Calculated properties

cubic SnZrBa2O6 (Fm-3m), at 3 GPa by HISS -> calculated energy gap 7.12 eV [measured: BaZr0.5Sn0.5O3 (alloy, Pm-3m) at ambient pressure: band gap = 4.2 eV (UV-vis diffuse reflectance at room temperature)]